First-principles data

LDA predicts that ErPdSb (No. 216) has a formation energy of -1.2 eV per atom. SCAN predicts that Ba₃Ho₂P₄S₁₆ (No. 60) (remark: 4f levels left out) has a theoretical least direct gap of 2.77 eV. HSE06+D3 predicts that Ba₂In₂Se₅ (No. 61) has a formation energy of -1.5 eV per atom. revPBE predicts that B2 TiNi (Pm-3m) has a spin moment of Ti of 0.00 μB and a spin moment of Ni of 0.00 μB. Measurements on YPd3 (Pm-3m) find a volume of 16.83 Å³/atom (diffraction). LDA gives AuCu3-type YPd₃ a volume of 16 Å³ per atom. As measured, MnPS3 (C2/m) has an ordered moment of 4.43 μB (monoclinic layered, antiferromagnetic, for Mn, neutron powder diffraction). vdW-DF-cx gives manganese phosphorus trisulfide (No. 12) a spin moment of Mn of 4.12 μB. AM05 predicts that monoclinic lead chromate has an isotropic shear modulus of 16.5 GPa, an isotropic Young's modulus of 42.2 GPa, an isotropic Poisson's ratio of 0.276, an elastic constant C11 of 85.1 GPa, an elastic constant C12 of 4.7 GPa and an elastic constant C13 of 23.7 GPa. In the lab, PdCrO2 (R-3m) shows a = 2.923, c = 18.093 Å (delafossite, 300 K, hexagonal setting, synchrotron X-ray powder diffraction). vdW-DF2 predicts that PdCrO₂ (No. 166) has a lattice constant a of 3.014 Å and a lattice constant c of 18.653 Å. As measured, YbFeO3 (Pnma) has a = 5.557, b = 7.57, c = 5.231 Å (powder XRD, on the paper's own axes). PBEsol gives orthorhombic ytterbium ferrite a lattice constant a of 5.411 Å, a lattice constant b of 7.348 Å and a lattice constant c of 5.146 Å. In experiments on SbTeI (C2/m), the volume is 34.63 Å³/atom (diffraction). OFR2 predicts that antimony telluroiodide (No. 12) has a volume of 35 Å³ per atom. MS2 gives LiBaB₉O₁₅ (No. 167) a theoretical least direct gap of 6.05 eV. B3LYP gives hexagonal InGaO3 (P63/mmc) a formation energy of -1.8 eV per atom. In the lab, GeI2 (P-3m1) shows a band gap of 2.59 eV (optical measurement). DD-r2SCANH with spin-orbit coupling predicts that CdI2-type germanium diiodide (on the r2SCAN+rVV10 structure) has a theoretical least direct gap of 2.69 eV. In experiments on AgI (F-43m), a = 6.47 Å (cF8). revPBE+D3 gives silver iodide (No. 216) a lattice constant a of 6.479 Å. QSGW predicts that NaCl-type cesium fluoride (on the r2SCAN structure) has a theoretical least direct gap of 11.65 eV. Experiment gives InVO4 (Cmcm) a = 5.758, b = 8.53, c = 6.587 Å (powder X-ray diffraction, on the paper's own axes). BEEF-vdW gives InVO4 (Cmcm) a lattice constant a of 5.826 Å, a lattice constant b of 8.705 Å and a lattice constant c of 6.753 Å.